Simulation summary

## Li4AgAuF10 (space group Amm2)
PET-MAD-S 1.6 (machine-learned potential) results
ΔE$_f$: -2.14 eV/atom

## rock-salt barium oxide(001) slab, 5.5 Å thick film
LDA results
ionisation energy: 3.30 eV
observed: BaO (Fm-3m): ionisation energy = 5 eV (photoemission threshold)

## GaAlInP$_3$(11$\bar{2}$0) slab (space group P3m1), 7.9 Å thick film
HSE06 results
ionisation energy: 5.91 eV

## PbFBr(100) slab (space group P4/nmm), 6.2 Å thick film
rev-vdW-DF2 results
calculated lowest direct bandgap: 2.815 eV

## 3C-SiC (space group F-43m), (110) surface, 20.1 Å film, hydrogen-capped
GGA-PBEsol results
ionisation energy: 5.03 eV

## Si$_8$GeC$_3$ (space group Pm)
GFN1-xTB (tight binding) results
volume per atom: 16.4 Å³/atom

## SnGeO$_4$(010) slab (space group Cmmm), 9.8 Å thick film
HSE06@PBE results
electron affinity: 6.06 eV

## scandium monogermanide(010) slab (space group Cmcm), 10.0 Å thick film
GGA-PBEsol results
N(E) within ~0.2 eV of E$_F$: 0.548 states/eV per atom

## Ga$_5$P$_2$As$_3$ (space group R3m), nitrogen at the phosphorus position ($\mathrm{N_{P}}$) (site 2 of 2), substitution level 1/8
GGA-PBE results
remark: doubtful: it includes the strain energy of another functional's geometry
ΔE$_{sub}$: 1.62 eV

## In$_2$AlP$_2$Sb(010) slab (space group Imm2), 4.3 Å thick film
r2SCAN+D4 results
remark: doubtful: it includes the strain energy of another functional's geometry
surface formation energy: 0.62 J/m²

## W$_2$MoGe$_3$Si$_3$ (space group Cm)
GGA-PBE results
closest atom–atom distance: 2.579 Å

## zinc-blende cadmium selenide
GGA-PBEsol results
volume per atom: 28.0 Å³/atom
observed: CdSe (P63mc): volume = 28.05 Å³/atom (diffraction)

## CuAu-type InGaAs$_2$, tin at the gallium position ($\mathrm{Sn_{Ga}}$), substitution level 1/8
LDA results
calculated ε(lowest unoccupied) − ε(highest occupied): 0.000 eV

## AlIn$_5$PNAs$_3$Sb (space group P1)
GGA-PBE results
formation energy referenced to the P1 phases of AlIn$_5$P$_2$As$_3$Sb and AlIn$_5$N$_2$As$_3$Sb: 8.424 meV atom⁻¹

## InAl$_2$N$_3$ (space group Cmc2$_1$)
HSE06@PBE results
calculated VBM–CBM gap: 2.68 eV

## RhIrO4 (space group Cmmm), (100) surface, 12.8 Å film
GGA-PBE results
surface formation energy: 1.52 J/m²

## indium monotelluride (space group P6$_3$/mmc)
PET-OMat-S+D3(BJ) (machine-learned potential) results
ΔE$_f$: -0.29 eV/atom
observed: InTe (I4/mcm): formation enthalpy = -17.2 kcal/mol (298 K)

## BaCaPb2Ti4O12 (space group Amm2)
SevenNet-0 (machine-learned potential) results
bulk modulus B$_0$: 61 GPa

## wurtzite SiGe(11$\bar{2}$0) slab (space group P6$_3$mc), H-terminated 9.9 Å slab
LDA results
electron affinity: 3.34 eV

## zinc-blende AlAs (space group F-43m), Si substituting for Al, 1 in 16
PBE0 results
remark: doubtful
net spin magnetic moment per cell: 0.000 μB
maximum spin magnetic moment on a single atom: 0.000 μB

## Al$_3$GaPAs$_2$Sb (space group Cm)
GFN1-xTB (tight binding) results
bulk modulus B$_0$: 60 GPa

## LaPt$_2$Si$_2$ (space group Cmme), indium at the silicon position ($\mathrm{In_{Si}}$) (5-fold site), substitution level 1/12
PET-OMat-S (machine-learned potential) results
ΔE$_{sub}$: 0.71 eV

## KBi2 (space group Fd-3m), Sb substituting for Bi, 1 in 16
GGA-PBE results
remark: doubtful: the k-mesh, or the interpolation on it, may be too coarse
N(E) within ~0.4 eV of E$_F$: 0.303 states/eV per atom

## Co$_2$NiSi$_6$ (space group P$\bar{3}$m1), neutral silicon-on-cobalt antisite ($\mathrm{Si_{Co}}$), 36-atom simulation cell, with respect to the elemental phases
GGA-PBEsol results
E$_{form}$: 3.13 eV

## Hf$_4$C$_3$N (space group Pm$\bar{3}$m), neutral nitrogen-on-carbon antisite ($\mathrm{N_{C}}$), simulation box of 32 atoms
GGA-PBEsol results
N(E) within ~0.4 eV of E$_F$: 0.189 states/eV per atom

## D023 hafnium trialuminide(100) slab (space group I4/mmm), 5.9 Å thick film
GGA-PBE results
remark: doubtful: it includes the strain energy of another functional's geometry
surface formation energy: 1.72 J/m²

## orthorhombic tantalum(V) nitride
GGA-PBE results
calculated VBM–CBM gap: 1.20 eV

## W$_2$Se$_3$Te (space group C2/m), free-standing 2D crystal, N = 2 layers
GGA-PBE results
electron affinity: 3.43 eV

## AlBP$_2$, free-standing 2D crystal
GGA-PBEsol results
calculated widest band gap in the vicinity of the Fermi level: 1.630 eV
calculated ε(lowest unoccupied) − ε(highest occupied): 1.630 eV

## wurtzite aluminum antimonide, germanium at the aluminum position ($\mathrm{Ge_{Al}}$), dopant: Ge, 5.56%
GGA-PBE results
calculated ε(lowest unoccupied) − ε(highest occupied): 0.000 eV

## rutile hafnia
HSE06@PBE results
calculated VBM–CBM gap: 5.91 eV
observed: HfO2 (amorphous): band gap = 5.7 eV (electron energy loss spectroscopy)

## half-Heusler YNiBi
TPSS results
calculated ε(lowest unoccupied) − ε(highest occupied): 0.139 eV